DFT results

With HSE06@PBE, we obtain for hexagonal Ge2Sb2Te5 (biaxial ε_∥ = -2.4%, (0001) plane) a computed E_g of 0.4 eV. Experimentally, unstrained Ge2Sb2Te5 (hexagonal, P-3m1) has an optical gap of 0.5 eV.
With r2SCAN+rVV10, we obtain for tetragonal In1 Sb1 (P4/mmm) a computed E_g of 0.0 eV. Experiment gives In1 Sb1 (zincblende, F-43m) a band gap of 0.18 eV (298 K).
With DFT-HSE06, we obtain for tetragonal Cs1 F6 Rb2 Sc1 (I4/m) (biaxial ε_∥ = -2.4%, (110) plane) a computed E_g of 8.2 eV.
Calculations on trigonal ordered Mg0.25Zn0.75O (P3m1) (uniaxially strained by +2% along [0001]) with PBE+D4 yield a computed E_g of 1.1 eV. In the lab, Mg0.25Zn0.75O (alloy, P63mc) shows a band gap of 3.83 eV (film, optical absorption).
Calculations on cubic Ba2BiTaO6 (Fm-3m) with DFT-PBEsol yield a computed E_g of 2.6 eV. Experimentally, Ba2BiTaO6 (R-3) has a band gap of 3.2 eV (film, 40 nm, optical absorption).
Calculations on tetragonal Ge1 O8 Si1 Zr2 (P-4m2) (biaxial ε_∥ = +1.5%, (100) plane) with PBE0@PBE yield a computed E_g of 7.1 eV.
With PBE0@PBE, we obtain for rhombohedral Al1 Ga1 O3 (R3c) a computed E_g of 6.4 eV. When Al1 Ga1 O3 (alloy, R-3c) is measured, the band gap is 6.45 eV (film, XPS energy-loss onset).
With DFT-HSE06, we obtain for La2ScLuO6 (Pm) a computed E_g of 5.2 eV.
With PBE+D3(BJ), we obtain for orthorhombic ordered Sb2Se1.5S1.5 (Pmn2_1) (biaxial ε_∥ = -0.8%, (010) plane) a computed E_g of 0.9 eV. In the lab, Sb2Se1.5S1.5 (alloy, Pnma) shows a band gap of 1.33 eV (nanostructure, optical absorption).
With LAK, we obtain for a two-dimensional (2D) nanosheet of Br1 I1 Ni1 a computed E_g of 1.4 eV.
With HSE06@PBE, we obtain for cubic B1 Ga1 K2 O4 (F-43m) (under an applied pressure of 2.5 GPa) a computed E_g of 5.4 eV.
Calculations on monoclinic Hf2 Nb1 O8 Ti1 (P2) (uniaxially strained by +1.5% along [010]) with DFT-r2SCAN yield a computed E_g of 0.0 eV.
With rVV10, we obtain for SrSnO3 (R-3) (-3% uniaxial strain along [0001]) a computed E_g of 2.7 eV. Experimentally, unstrained SrSnO3 (perovskite, Pnma) has an optical gap of 4.06 eV.
Calculations on α-Al2O3 (R-3c) with DFT-HSE06 yield a computed E_g of 7.7 eV. Measurements on Al2O3 (R-3c) find a band gap of 8.7 eV (hR10, ceramic, >99% purity).
Calculations on rhombohedral NaNbO3 (R3c) with DFT-HSE06 yield a computed E_g of 4.3 eV. Experiment gives NaNbO3 (orthorhombic perovskite, Pbcm) a band gap of 3.45 eV.
Calculations on SrPbNd4O8 (Amm2) with DFT-HSE06 yield a computed E_g of 4.0 eV.